DFT results

vdW-DF-cx predicts that ordered WGe0.25Si1.75 in Amm2, No. 38 (at 8 GPa) has a DOS within ~0.4 eV of E_F of 0.120 states/eV per atom.
r2SCANh gives Al5 As3 Ga1 P3 in P3m1, No. 156 (at 2 GPa) a computed band gap E_g of 2.11 eV.
PET-OMat-S (machine-learned potential) gives ordered W0.5Mo0.5N in P-3m1, No. 164 (-1.5% [1-100] uniaxial strain) an energy relative to the unstrained structure of 3.508 meV atom⁻¹ and a tension-positive uniaxial stress of -7.130 GPa.
vdW-DF2 predicts that HfO2 in C2/m (-0.8% biaxial strain in the (100) plane) has an electron effective mass m* of 2.22 m₀.
r2SCAN+rVV10 gives ZrWO5 in C2 (C2 order) an E_form of -2.86 eV/atom.
DFT (PBEsol) gives Al1 As2 B1 in R3m, No. 160 a mass density of 4.286 g/cc, an average nearest-neighbour interatomic distance of 2.180 Å, a cell length a of 3.678 Å, a cell length c of 18.62 Å and an average distance from the As site to the atoms in its nearest-neighbour shell of 2.239 Å.
PET-OMat-S (machine-learned potential) gives ordered In0.4Ga0.2Al0.4N in R3m, No. 160 an elastic tensor component C44 of 71.45 GPa, a Poisson's ratio ν_H in the Hill approximation of 0.264, a Vickers hardness H_V from an empirical formula of 12.69 GPa, an aggregate compressional wave velocity V_P of 6.952 km s⁻¹, a v_t (polycrystal) of 3.934 km s⁻¹ and a Debye temperature Θ_D from the average sound velocity of 554.7 K.
r2SCAN+rVV10 predicts that C1 Re2 Si1 Y1 in Cmcm, No. 63 has a computed band gap E_g of 0.00 eV.
revPBE predicts that ordered Si0.5Ge0.5 in R-3m, No. 166 (+1.5% [0001] uniaxial strain) has an electron effective mass m* of 0.19 m₀.
DFT (PBE) gives an isolated sheet of Hf1 Se4 Ta1 (isotropic in-plane strain of -3%) a minimum optical phonon frequency ω_min at the Γ point (imaginary modes negative) of 69.86 cm⁻¹.
DFT-LDA predicts that Ag1 S1 Te1 Y1 in Pmm2, No. 25 (biaxial ε_∥ = -1%, (001) plane) has a computed band gap E_g of 0.15 eV.
r2SCAN+rVV10 gives nickel diantimonide in Pnnm, No. 58 (biaxial ε_∥ = +0.8%, (010) plane) a computed band gap E_g of 0.00 eV.
DFT (PBEsol) predicts that ordered Cd0.75Hg0.25Te in P3m1, No. 156 has a volume per atom of 34.3 Å^3/atom.
r2SCAN meta-GGA gives TiSnS2Se2 in P3m1 (on the lattice of HfSnS2Se2) (remark: doubtful) an electron effective mass m* of 0.38 m₀.
DFT (PBEsol) gives Br2 Cl1 Na1 Sn1 in P4/mmm, No. 123 an E_form of -1.20 eV/atom.
In the lab, unstrained ZnSnO3 (R-3) shows an optical gap of 3.7 eV (at an unstated temperature, by optical absorption). DFT-LDA gives ZnSnO3 in R32 (-2.4% biaxial strain in the (0001) plane) a computed E_g^dir of 1.044 eV.
LAK predicts that SbBN2 in C2/m has a DOS within ~0.2 eV of E_F of 0.082 states/eV per atom.
PBE+D3(BJ) predicts that W4Se5Te3 in P3m1 (-0.75% uniaxial strain along [1-100]) (remark: doubtful: the gap is so narrow that the bands may be inverted) has an electron effective mass m* of 0.48 m₀.
In the lab, unstrained WP2 (Cmc21) shows a band gap of 0 eV (a metal, no gap). WC gives tungsten diphosphide in C2/m, No. 12 (biaxial ε_∥ = -1.5%, (001) plane) a computed band gap E_g of 0.00 eV.
DFT (PBEsol) predicts that a sheet of BiSbSe3 has an electron affinity of 4.99 eV.
In the lab, CuBr (F-43m) at ambient pressure shows a volume of 23.03 Å³/atom (diffraction). GFN1-xTB (tight binding) gives copper(I) bromide in Pa-3, No. 205 (at 2 GPa) a volume per atom of 21.4 Å^3/atom.
DFT (PBE) predicts that Co2 Fe3 Pd5 in C2/m, No. 12 has a magnetic moment per atom of 1.45 μ_B/atom.
PET-OMAD-S (machine-learned potential) predicts that In2 Pt3 in P6_3/mmc, No. 194 (-1.5% [0001] uniaxial strain) has an energy relative to the unstrained structure of 2.110 meV atom⁻¹ and a tension-positive uniaxial stress of -2.535 GPa.
DFT (PBEsol) predicts that Hf2ZrTiO8 in P2 (+2% biaxial strain in the (001) plane) (remark: doubtful) has an energy relative to the unstrained structure of 8.868 meV atom⁻¹.
DFT (PBEsol) predicts that Al3 In2 N7 Sc2 in R3m, No. 160 has a hole effective mass (harmonic mean over directions) of 0.621 m₀.
SCAN gives Pb1 Sb2 Si1 in R3m, No. 160 (at 4 GPa) a Fermi velocity averaged over the Fermi surface of 9.252 10⁵ m/s.
DFT (PBE) predicts that Mn1 Ni2 Pt1 in Pmm2, No. 25 has an E_form of -0.14 eV/atom.
DFT (PBE) predicts that C1 Cr1 N1 Ti1 in Cm, No. 8 (+3.6% axial strain along [010] at fixed cross-section) has a DOS within ~0.4 eV of E_F of 0.292 states/eV per atom, a maximum spin magnetic moment on a single atom of 2.007 μ_B, an energy relative to the unstrained structure of 18.28 meV atom⁻¹ and a tension-positive uniaxial stress of 17.11 GPa.
PET-OMat-S (machine-learned potential) predicts that Mo1 N2 Ti1 in Pmm2, No. 25 (biaxial ε_∥ = +1%, (100) plane) has a volume per atom of 10.0 Å^3/atom.
DFT (PBEsol) gives Co9 Mo1 Ta2 in R3m, No. 160 (biaxial ε_∥ = +0.8%, (0001) plane) a lattice strain Δd/d_0 of the (0001) planes of -0.499 %.
DFT (PBEsol) gives PbAl2TiO6 in I-42m (at 20 GPa) (remark: doubtful) an electron effective mass m* of 1.37 m₀.
DFT (PBEsol) gives Ga1 Ge1 La1 Pt2 in Pmm2, No. 25 a DOS within ~0.2 eV of E_F of 0.549 states/eV per atom.